formula, space group, system, expt., method, remark, result
BaTiO3, Amm2, (001) plane strained biaxially by -1.2%, unstrained BaTiO3 (Amm2): volume = 12.87 Å³/atom (diffraction), PET-MAD-S 1.6 (machine-learned potential), -, volume 12.8 Å³/atom
Y3Sc4GaN8, Pmmm, -2% uniaxial strain along [100], -, PBEsol, -, longest distance from N to its first shell of neighbours 2.383 Å; mean transverse strain 0.445 %
CoIn3, P4_2/mnm, (001) plane strained biaxially by -0.75%, "unstrained CoIn3 (P42/mnm): a = 6.828, c = 7.091 Å (single crystal, single-crystal XRD)", PBEsol, -, lattice constant a 6.719 Å; lattice constant c 7.057 Å; density 8.411 g/cm³; mean distance to the nearest neighbour 2.574 Å; shortest distance from Co to its first shell of neighbours 2.559 Å; longest distance from Co to its first shell of neighbours 2.845 Å
Sr2RuSnO6, Fm-3m, -, -, PBEsol, doubtful: it includes the strain energy of another functional's geometry, formation energy -2.01 eV/atom
TaNb2CN2, P-6m2, -, -, MACE-MPA-0 (machine-learned potential), -, lowest optical phonon at the zone centre (negative if imaginary) 96.25 cm⁻¹
TlInAsBr, Fmmm, (100) plane strained biaxially by +1%, -, PBEsol, -, lattice constant a 7.009 Å; lattice constant b 10.94 Å; lattice constant c 11.76 Å; density 6.986 g/cm³; mean distance to the nearest neighbour 2.851 Å; shortest distance from As to its first shell of neighbours 2.647 Å
ZnMnS2, R3m, -, -, PBEsol, not the ground state, density 3.793 g/cm³; mean distance to the nearest neighbour 2.338 Å; lattice constant a 3.847 Å; lattice constant c 18.90 Å; mean distance from the Zn site to its 4 nearest neighbours 2.339 Å
TiZrGe, Cmcm, +1.2% biaxial strain in the (001) plane, -, PET-MAD-S 1.6 (machine-learned potential), -, volume 18.7 Å³/atom
ordered TiSi0.875Ge0.125, P2/m, -, -, PET-OMAD-S (machine-learned potential), doubtful, volume 14.3 Å³/atom
ordered Si1.5Ge3.5C, Cm, -, -, PBEsol, -, density of states within about 0.4 eV of the Fermi level 0.123 states/eV per atom
ordered Mg0.5Zn0.5O, Cm, "+2.4% strain along the [010] axis, no transverse cell relaxation", -, r2SCAN, -, "energy relative to the unstrained cell 4.483 meV/atom; uniaxial stress, positive in tension 5.188 GPa"
MoReTe4, P-6m2, -, -, LDA, doubtful: it includes the strain energy of another functional's geometry, formation energy 0.01 eV/atom
Li2Sb2O3Te3, R3, uniaxially strained by -2% along [0001], -, PET-OMat-S (machine-learned potential), -, volume 21.3 Å³/atom
FePtNi2, P2/m, -, -, SevenNet-0 (machine-learned potential), -, bulk modulus 173 GPa
ordered Ge0.5Si0.5O2, Cmmm, (001) plane strained biaxially by +0.8%, -, GW (G0W0@LDA), -, computed band gap 5.35 eV
Ti4Co5Pt, P4/mmm, (001) plane strained biaxially by +3%, -, PBEsol, -, density of states within about 0.2 eV of the Fermi level 1.072 states/eV per atom
In2Ga3AlSb6, P3m1, -, -, LDA, -, lattice constant a 4.388 Å; lattice constant c 21.53 Å; density 5.534 g/cm³; mean distance to the nearest neighbour 2.656 Å
In2GaAlSb4, Pm, +0.8% biaxial strain in the (100) plane, -, LDA, -, computed band gap 0.00 eV
TiSiO4, Cmmm, uniaxially strained by +4.5% along [001], -, PBE, -, computed band gap 1.03 eV
cubic LaNiO3, -, -, -, PBEsol, -, density of states within about 0.2 eV of the Fermi level 0.279 states/eV per atom
PtNi3Al4, Pm, uniaxially strained by +1% along [010], -, PBEsol, -, lattice constant a 5.053 Å; lattice constant b 3.963 Å; lattice constant c 5.316 Å; density 7.806 g/cm³; mean distance to the nearest neighbour 2.432 Å; shortest distance from Al to its first shell of neighbours 2.389 Å
Ga2TeSe, R3m, -2.25% biaxial strain in the (0001) plane, -, PBEsol+D3, without LO-TO splitting, highest zone-center phonon 314 cm-1
rock-salt HfC, Fm-3m, -, -, PBEsol, without LO-TO splitting, highest zone-center phonon 452 cm-1
CoSi, Fm-3m, -, -, r2SCAN, -, volume 12.5 Å³/atom
Ba2SnZrO6, P4/mmm, -, -, PBEsol+U, without LO-TO splitting, highest zone-center phonon 712 cm-1
Cd3S2Se, Cm, (100) plane strained biaxially by -1.5%, -, TPSS, -, hole mass (harmonic mean over directions) 0.329 m_e
TiNbRu4Al2, P4/mmm, -, -, AM05, -, computed band gap 0.00 eV
HfMoN2, P-3m1, -, -, PBE, -, formation energy -0.83 eV/atom
Cu2PbNP, P4/mmm, 2 GPa, -, PBE, -, volume 16.0 Å³/atom
VWCN, R3m, uniaxially strained by -2% along [0001], -, LAK, -, density of states within about 0.2 eV of the Fermi level 0.428 states/eV per atom; mean Fermi velocity 4.568 10⁵ m/s
OsBC, P63mc, -, -, PBE, -, volume 8.8 Å³/atom
W2FeB2, P4/mbm, -, -, PBE, -, formation energy -0.39 eV/atom